Calculated properties

Hf2NiS4 in Cm / HSE06 / theoretical band gap 0.83 eV
BiInLi2S4 in P2/c / r2SCAN / theoretical band gap 1.06 eV
Cs2O3Th in C2/m / DD-r²SCANH with spin-orbit coupling / theoretical band gap 5.44 eV
Cl3GeRb in Pna2_1 / HSE06 / theoretical band gap 3.59 eV [experiment: Cl3GeRb (P21/m): optical gap = 3.9 eV (powder, UV-visible absorption edge)]
BrOSb in Ama2 / HSE06 / theoretical band gap 2.82 eV
Cl4CuGa in P-42c / HSE06 / theoretical band gap 3.63 eV
CaGeI4 in P2_1/m / optB88-vdW / theoretical band gap 2.45 eV
BrClCs2F2 in Cmcm / HSE06 / theoretical band gap 4.31 eV
LuAu2 in I4/mmm / r2SCAN / theoretical band gap 0.00 eV
K2S2Te in Imm2 / r²SCAN+rVV10 / theoretical band gap 1.06 eV
Hf3Mo3GeAs2 in P-62m / PBEsol / theoretical band gap 0.00 eV
Tl3PS4 in I-43m, start: r²SCAN / GW (G0W0@r²SCAN) / theoretical band gap 2.89 eV [experiment: Tl3PS4 (Pnma): band gap = 2.0 eV (from S K emission and absorption edges, error 0.2 eV, X-ray emission and absorption)]